We ran HSE06 on a substitutional sulfur impurity at the tellurium site (site 2 of 5) in ordered Sn₀.₁₂₅Ge₀.₈₇₅Se₀.₃₇₅Te₀.₆₂₅ (Pm) (site fraction 1/10) and found that its calculated width of the largest electronic gap close to EF is 0.439 eV and its calculated energy gap between occupied and unoccupied states is 0.439 eV. When Be₂MgN₂ (P3̄m1) is calculated with mBJ, the calculated width of the largest electronic gap close to EF is 5.577 eV and the calculated energy gap between occupied and unoccupied states is 5.577 eV. We ran HSE06 on a substitutional yttrium impurity at the radium site in NaCl-type radium oxide (site fraction 1/16) and found that its calculated width of the largest electronic gap close to EF is 3.064 eV and its calculated energy gap between occupied and unoccupied states is 0.000 eV. When ordered GaSe₀.₇₅S₀.₂₅ (Pmc2₁) is calculated with rVV10, the calculated width of the largest electronic gap close to EF is 0.535 eV and the calculated energy gap between occupied and unoccupied states is 0.535 eV. We ran HSE06 on a neutral selenium-on-sulfur antisite in FeSeS (P2₁/c) (supercell size: 24 atoms) and found that its calculated width of the largest electronic gap close to EF is 2.174 eV and its calculated energy gap between occupied and unoccupied states is 2.174 eV. We ran HSE06 on a substitutional antimony impurity at the boron site in cubic boron arsenide (F4̄3m) (site fraction 1/27) and found that its calculated width of the largest electronic gap close to EF is 1.232 eV and its calculated energy gap between occupied and unoccupied states is 0.000 eV. As measured, undoped BAs (zincblende, F-43m) has a band gap of 1.83 eV (single crystal, UV-Vis transmission). We ran HSE06 on Fe substituting for Cu in delafossite CuAlO2 (R-3m) (14.3% Fe) (remark: doubtful) and found that its calculated width of the largest electronic gap close to EF is 2.057 eV. When a substitutional gold impurity at the zinc site in ZnLiRbO₂ (C2/m) (site fraction 1/6) is calculated with PBEsol, the calculated width of the largest electronic gap close to EF is 1.723 eV and the calculated energy gap between occupied and unoccupied states is 0.200 eV. When a neutral silicon monovacancy in ordered Sn₀.₂₅Ge₀.₅Si₀.₂₅O₂ (P2/m) (supercell size: 48 atoms) is calculated with SCAN0 (remark: doubtful), the calculated width of the largest electronic gap close to EF is 3.290 eV. We ran HISS on O substituting for F (site 2 of 6) in BaRh2F12 (P-1) (1 in 24) (remark: doubtful) and found that its calculated width of the largest electronic gap close to EF is 3.058 eV. We ran r2SCAN+rVV10 on Pd2TlSe3 (P-3m1) and found that its calculated width of the largest electronic gap close to EF is 0.215 eV and its calculated energy gap between occupied and unoccupied states is 0.215 eV. We ran HSE06 on a neutral aluminum monovacancy (site 1 of 4) in Al₄In₃P₂As₅ (Cm) (supercell size: 42 atoms) (remark: doubtful) and found that its calculated width of the largest electronic gap close to EF is 1.119 eV, its total spin moment per cell is 3 μB and its largest local spin magnetic moment μ_spin is 0.277 μB. When TlAsTe₂ (R3m) is calculated with HSE06, the calculated width of the largest electronic gap close to EF is 0.723 eV and the calculated energy gap between occupied and unoccupied states is 0.723 eV. As measured, TlAsTe2 (amorphous) has an optical gap of 0.62 eV (300 K). We ran r2SCAN+D4 on a neutral potassium-on-cesium antisite in ordered Cs₀.₅K₀.₅ClF (I4mm) (supercell size: 30 atoms) and found that its calculated width of the largest electronic gap close to EF is 3.257 eV and its calculated energy gap between occupied and unoccupied states is 3.257 eV. We ran HSE06 on a substitutional germanium impurity at the silicon site (site 5 of 5) in ordered Sn₀.₂Si₀.₈ (I4̄m2) (site fraction 1/40) and found that its calculated width of the largest electronic gap close to EF is 0.616 eV and its calculated energy gap between occupied and unoccupied states is 0.616 eV. We ran HSE06 on RuLa₂LiO₆ (C2/m) (remark: not the ground state) and found that its calculated width of the largest electronic gap close to EF is 2.250 eV, its calculated energy gap between occupied and unoccupied states is 2.250 eV and its largest local spin magnetic moment μ_spin is 1.835 μB. In the lab, RuLa2LiO6 (P21/c) shows an ordered moment of 2.2 μB (powder, for Ru, neutron diffraction). We ran HSE06 on a substitutional bismuth impurity at the molybdenum site in ε-molybdenum(VI) oxide (12.5% Bi-doped) and found that its calculated width of the largest electronic gap close to EF is 2.642 eV, its calculated energy gap between occupied and unoccupied states is 2.642 eV and its total spin moment per cell is 1 μB. Measurements on undoped MoO3 (orthorhombic alpha-MoO3, Pnma) find a band gap of 3.2 eV. We ran LDA on CsAgBr2Cl (I4/mmm) and found that its calculated width of the largest electronic gap close to EF is 1.443 eV and its calculated energy gap between occupied and unoccupied states is 0.000 eV. We ran HSE06 on a neutral In vacancy in InAl3As3Sb (Pm) (32-atom cell) and found that its calculated width of the largest electronic gap close to EF is 1.023 eV and its calculated energy gap between occupied and unoccupied states is 0.000 eV. When Ag₂CO₃ (silver(I) carbonate) (P2₁/m) is calculated with HSE06, the calculated width of the largest electronic gap close to EF is 1.936 eV and the calculated energy gap between occupied and unoccupied states is 1.936 eV. When it is measured, the optical gap is 2.36 eV (from a Tauc plot for an indirect gap, at an unstated temperature, by diffuse reflectance, on a powder). We ran WC on a nanosheet of Mo₂TiS₅Se and found that its calculated width of the largest electronic gap close to EF is 1.009 eV and its calculated energy gap between occupied and unoccupied states is 0.122 eV. We ran mTASK on Ru substituting for Ni in BaNiO3 (P63mc) (1 in 6) (remark: doubtful) and found that its calculated width of the largest electronic gap close to EF is 0.724 eV. When CaOF (C2/m) is calculated with HSE06, the calculated width of the largest electronic gap close to EF is 5.835 eV and the calculated energy gap between occupied and unoccupied states is 5.835 eV. We ran HSE06 on double perovskite ZrLa₂MgO₆ and found that its calculated width of the largest electronic gap close to EF is 5.961 eV and its calculated energy gap between occupied and unoccupied states is 5.961 eV. When Ba2SrReO6 (R-3) is calculated with PBEsol (remark: doubtful: the moment doesn't fit the electron count, so bands are partly filled on this k-mesh), the calculated width of the largest electronic gap close to EF is 2.034 eV and the calculated energy gap between occupied and unoccupied states is 0.000 eV. When high-temperature hexagonal barium monoaluminate is calculated with DD-RSH-CAM, the calculated width of the largest electronic gap close to EF is 7.822 eV and the calculated energy gap between occupied and unoccupied states is 7.822 eV. Experimentally, BaAl2O4 (P63) has an optical gap of 6.5 eV (roughly, at 10 K, by ultraviolet excitation spectroscopy, on a powder). When a neutral Cs vacancy in CsAuTe2Se (C2/c) (40-atom cell) is calculated with HSE06, the calculated width of the largest electronic gap close to EF is 1.134 eV and the calculated energy gap between occupied and unoccupied states is 0.000 eV. We ran HSE06 on Al substituting for Be in K2SrBe2F8 (R-3m) (1 in 8) and found that its calculated width of the largest electronic gap close to EF is 8.753 eV and its calculated energy gap between occupied and unoccupied states is 0.000 eV. When a neutral zirconium-on-lutetium antisite (site 1 of 2) in Zr₃Lu₄O₁₂ (P1̄) (supercell size: 38 atoms) is calculated with LDA, the calculated width of the largest electronic gap close to EF is 3.731 eV and the calculated energy gap between occupied and unoccupied states is 0.118 eV. We ran HISS on a substitutional phosphorus impurity at the nitrogen site (next to 2 In, 2 Sc and 2 Y) in In₃Sc₄YN₈ (C2/m) (site fraction 1/16) and found that its calculated width of the largest electronic gap close to EF is 1.737 eV and its calculated energy gap between occupied and unoccupied states is 1.737 eV. We ran PBEsol on In2GaP2Sb (Imm2) (remark: doubtful: it relaxed to a cell whose proportions differ from the given one's by over 8%) and found that its calculated width of the largest electronic gap close to EF is 0.290 eV and its calculated energy gap between occupied and unoccupied states is 0.290 eV. We ran HSE06 on a neutral K vacancy (11-fold site) in K2AuAsS4 (P21/m) (32-atom cell) and found that its calculated width of the largest electronic gap close to EF is 1.782 eV and its calculated energy gap between occupied and unoccupied states is 0.000 eV.